Within PBE, B2 PdIn is found to have an elastic Debye temperature θD of 212.6 K.
Within MACE-MPA-0 (machine-learned potential), LiMnS₂ (lithium manganese sulfide) (C2/m) (remark: not the ground state; doubtful) is found to have an elastic Debye temperature θD of 382.9 K.
Within LDA, barium sulfate (BaSO₄) (Cmcm) is found to have a ΔEf of -2.53 eV atom⁻¹. When BaSO4 (Pnma) is measured, the formation enthalpy is -1464.4 kJ/mol, or -2.5296 eV/atom (298 K).
the Au-Pd-In-Sn compound Au₄PdIn₂Sn (Pmm2) was studied in PBEsol, where its ΔEf equals -0.16 eV atom⁻¹.
NaTiSSe (Pmm2) (+3% equibiaxial strain in (001)) was studied in LDA, where its longest Na bond length in the first coordination shell equals 2.802 Å and its perpendicular strain ε⊥ along the (001) normal equals -3.425 %.
Within PBEsol, the Mn-Co-Ni compound MnCoNi₂ (Pmmm) (uniaxial [100] strain of -2.4%) is found to have a magnetic moment of 0.00 μ_B/atom.
lutetium stannate (Lu₂Sn₂O₇) (C2/m) was studied in PBEsol (remark: without LO-TO splitting), where its highest-frequency Γ mode without LO–TO splitting equals 881 cm⁻¹.
Within Stillinger-Weber (force field), ordered ZnS₀.₄Se₀.₂Te₀.₄ (R3m) is found to have a B0 of 96 GPa.
Within PBEsol, AlGaAs2 (Pm) is found to have a length of lattice vector a of 9.577 Å, a b-axis lattice constant of 4.015 Å, a unit-cell edge length c of 9.578 Å, a mass density of 4.452 g cm⁻³, a mean nearest-neighbour distance of 2.458 Å and a conventional-cell β of 92.87 deg.
LiPdSi₂ (lithium palladium silicide) (Cmcm) was studied in MACE-MPA-0 (machine-learned potential) (remark: doubtful: it relaxed to a cell whose proportions differ from the given one's by over 8%), where its lowest zone-center optical phonon frequency (negative if imaginary) equals 61.59 cm⁻¹.
K3MoCl6 (Fm-3m) was studied in AM05, where its highest spin moment of any atom equals 2.374 Bohr magnetons.
AgAu2In (F-43m) (on the lattice of AgCu2In) was studied in r²SCAN, where its DOS near EF (about ±0.2 eV) equals 0.220 states/eV per atom and its average Fermi velocity equals 15.39 10⁵ m/s.
Within HSEsol, a sheet of NaSbSeTe (+1.2% uniaxial strain along a shortest lattice vector) is found to have an EA of 4.47 eV.
ordered W₀.₇₅Mo₀.₂₅SeTe (Pmm2) was studied in PBE+D3(BJ), where its calculated smallest direct gap equals 0.862 eV.
HfTa₃C₄ (hafnium tantalum carbide) (C2/m) (+2% equibiaxial strain in (100), other strain components zero) was studied in PBE, where its DOS near EF (about ±0.2 eV) equals 0.304 states/eV per atom.
Within SevenNet-l3i5 (machine-learned potential), Ni₆Ge₂P (P6̄2m) is found to have a cell volume per atom of 11.7 Å³ per atom.
barium triselenide (BaSe₃) (P4̄2₁m) (+0.75% equibiaxial strain in (001)) was studied in PET-OMAD-S (machine-learned potential), where its E_strain equals 0.701 meV per atom and its mean in-plane stress (negative in compression) equals 0.546 GPa.
bcc Fe (Im-3m) was studied in LDA, where its magnetic moment equals 2.07 μ_B/atom. As measured, it has a saturation moment per atom of 2.22 μB (ground state).
Within PET-MAD-S 1.6 (machine-learned potential), GeSb2Te4 (R3m) (remark: doubtful: it includes the strain energy of another functional's geometry) is found to have an E − E(R3̄m) of -138.0 meV per atom.
Within PBE+D3(BJ), HfSSe (P3m1) (uniaxial [11̄00] strain of +0.75%) is found to have a lowest zone-center optical phonon frequency (negative if imaginary) of 107.9 cm⁻¹.
ordered Ge₁.₅Si₁.₅N₄ (Pm) (uniaxial ε_[001] = +2%, ε⊥ = 0) was studied in PBE, where its tension-positive uniaxial stress equals 6.589 GPa.
ordered PbSe₀.₁₂₅Te₀.₈₇₅ (C2/m) (uniaxial [010] strain of +0.8%) was studied in PBE, where its electron effective mass equals 0.14 m₀.
Within r²SCAN, CaTaNb₂O₆ (calcium tantalum niobium oxide) (Amm2) (remark: doubtful: it includes the strain energy of another functional's geometry) is found to have a ΔEf of -2.50 eV atom⁻¹.
YSc₃GaN₅ (yttrium scandium gallium nitride) (Cm) was studied in PBE, where its hole effective mass (harmonic mean over directions) equals 0.588 m₀.
Within PBEsol, FeNiO₂ (iron nickel oxide) (R3̄m) is found to have a magnetic moment of 1.48 μ_B/atom.
Within PBEsol, ordered Mg₀.₂₅Zn₀.₇₅O (Cm) is found to have a length of lattice vector a of 11.81 Å, a b-axis lattice constant of 3.255 Å, a unit-cell edge length c of 5.609 Å, a mass density of 4.980 g cm⁻³, a mean nearest-neighbour distance of 1.969 Å and a conventional-cell β of 118.4 deg.
Within WC, the Pt-Hg compound Pt₃Hg (Pm3̄m) (+0.8% equibiaxial strain in (111)) is found to have a DOS near EF (about ±0.2 eV) of 1.011 states/eV per atom and an average Fermi velocity of 3.783 10⁵ m/s.
ordered Cd₀.₅Zn₀.₅Se (P4̄m2) was studied in optB88-vdW, where its E − E(R3m) equals -10.18 meV per atom.
ordered In₀.₆Ga₀.₂Al₀.₂N (R3m) was studied in LDA, where its hole effective mass (harmonic mean over directions) equals 0.211 m₀.
Within SevenNet-l3i5 (machine-learned potential), PdSe2 (Pa-3) (at 3 GPa) is found to have a cell volume per atom of 19.8 Å³ per atom. When PdSe2 (Pbca) at ambient pressure is measured, the volume is 21.20 Å³/atom (diffraction).
ferric arsenate (FeAsO₄) (Cmcm) was studied in PBEsol, where its magnetic moment equals 0.77 μ_B/atom.
the Os-Ga compound OsGa₃ (P4₂/mnm) was studied in PBEsol, where its hole effective mass (harmonic mean over directions) equals 0.341 m₀.